formula	space group	method	static permittivity	expt.
CaYMgTaO6	Pc	r²SCAN	20.0	-
LaTaO₄	#15	HSEsol	19.1	LaTaO4 (monoclinic P21/c): static permittivity 21.2 (ceramic, 300 K, infrared reflectivity fit)
Ho2MgGeO6	Pmc21	HSE	12.4	-
Bi₃Mn₂SbSeS₇	#8	r2SCAN+rVV10, with PBEsol+U's ε∞	53.9	-
Ba₂HfO₄	#139	r²SCAN	29.1	-
Mg₂Hf₅O₁₂	#2	r²SCAN	20.3	Mg2Hf5O12 (phase not stated): static permittivity 22 (polycrystalline single-phase film)
Tm₂Hf₂O₇	#1	HSE	20.4	-
Ra₃Mo₂O₉	#167	r2SCAN+U	16.5	-
Gd2MgZrO6	P21/c	r2SCAN, with HSE06's ε∞	23.3	-
Ba₅Sr₂O₅(O₂)₂	#139	r²SCAN	38.3	-
ThHf₂O₆	#14	r²SCAN	37.6	-